Crystal; Symmetry; Case; Functional; Remark; Result; expt.
CrTe2; Pnnm, no. 58; +0.5% isotropic strain within the (001) plane; OFR2; not the ground state; "N(E) within ~0.2 eV of EF 0.508 states/eV per atom; largest single-site spin moment (m_max) 2.572 Bohr magnetons"; -
PtCu; Pmma, no. 51; -; EAM (force field); -; "isotropic shear modulus μ (Hill approximation) 35.34 GPa; modulus of elasticity (Hill average) 99.26 GPa; Poisson's ratio from the Hill-averaged bulk and shear moduli 0.404; aggregate compressional wave velocity VP 3.607 km s⁻¹; transverse acoustic velocity vT in polycrystalline form 1.447 km s⁻¹; Debye temperature from elastic constants 209.0 K"; PtCu (R-3m): Debye temperature 313.6 K (calorimetric, specific heat below 30 K)
TiMnF6; R-3, no. 148; -; MACE-MPA-0 (machine-learned potential); -; "elastic stiffness c44 18.26 GPa; Poisson's ratio from the Hill-averaged bulk and shear moduli 0.265; aggregate compressional wave velocity VP 4.476 km s⁻¹; transverse acoustic velocity vT in polycrystalline form 2.531 km s⁻¹; Debye temperature from elastic constants 330.9 K"; -
CrNbF6; P4/mmm, no. 123; -; PBEsol; -; magnetization M 0.50 Bohr magnetons per atom; -
Mg3S2Se; Cm, no. 8; -; PBEsol; -; E_f -1.34 eV/atom; -
Rh2V; I4/mmm, no. 139; -; HSE06; -; Debye temperature from elastic constants 422.8 K; -
GeBiTe3; R-3; on the lattice of SiBiTe3; HSE06+D3; -; calculated smallest direct gap 1.005 eV; -
Cu3V; P4/mmm, no. 123; -; PBEsol; -; cell volume per atom 11.7 Å³/atom; -
SrIn4As2; C2/m; -; HSE06; doubtful: it includes the strain energy of another functional's geometry; E_f -0.31 eV/atom; -
AlGa2As3; Cmc21, no. 36; -0.5% axial strain in the [100] direction; HSE06; -; calculated energy gap 1.78 eV; -
Ga4SbBi3; R3m, no. 160; -; PET-MAD-S 1.6 (machine-learned potential); -; "isotropic shear modulus μ (Hill approximation) 25.19 GPa; modulus of elasticity (Hill average) 63.37 GPa; elastic stiffness c11 82.69 GPa; elastic stiffness c12 27.29 GPa; elastic stiffness c13 21.14 GPa; elastic stiffness c33 88.12 GPa"; -
chalcopyrite ZnSiP2; I-42d, no. 122; -1.6% isotropic strain within the (001) plane; PBEsol; -; electron effective mass m* 0.31 m₀; unstrained ZnSiP2 (I-42d): electron mass 0.11 m_e (300 K, Hall effect)
C12H4Sb2Se2; P-1, no. 2; -; r²SCAN+rVV10; -; cell volume per atom 13.7 Å³/atom; -
Ag2ScCaGe2; P-3m1, no. 164; -; PBEsol; -; N(E) within ~0.2 eV of EF 0.390 states/eV per atom; -
Ir4VGe3; I4/mmm, no. 139; -; PBEsol+DMFT; -; calculated energy gap 0.00 eV; -
VOBr2; Immm, no. 71; AFM stacking of FM (110) layers; r²SCAN+D3(BJ); -; cell volume per atom 20.8 Å³/atom; -
Bi2Sb4SeTe8; P3m1, no. 156; [1-100], [11-20] shear strain component = +6.75%; HSE06+D3; -; calculated energy gap 0.31 eV; -
C14H4S12; P21, no. 4; -; HSE06+D3; -; calculated energy gap 2.19 eV; -
TiV4C5; R-3m, no. 166; +2% isotropic strain within the (0001) plane; r²SCAN; -; (0001) out-of-plane strain -1.039 %; -
PbAg2GeO4; I222; -; r²SCAN; -; electron effective mass m* 0.72 m₀; -
Ni4PdCo3; C2/m, no. 12; -2% isotropic strain within the (100) plane; PBEsol; -; "N(E) within ~0.2 eV of EF 1.062 states/eV per atom; spin polarization near the Fermi level -69.52 %; largest single-site spin moment (m_max) 1.719 Bohr magnetons; elastic strain energy 9.203 meV per atom; mean in-plane normal stress in the tension-positive convention -6.980 GPa"; -
Ni5Pd4CoFe; Cm, no. 8; -3% isotropic strain within the (001) plane; BEEF-vdW; -; magnetization M 0.82 Bohr magnetons per atom; -
γ-MnS; P63mc, no. 186; at p = 2 GPa; HSE06; "not the ground state; doubtful"; calculated energy gap 1.64 eV; -
Pd6Si; P4/mmm, no. 123; at p = 4 GPa; PBEsol; -; N(E) within ~0.2 eV of EF 0.603 states/eV per atom; -